geikielite (MgTiO3) [R-3] was studied in PBE, where its cell volume per atom equals 10.5 Å^3/atom. In experiments on it, the volume is 10.25 Å³/atom (diffraction).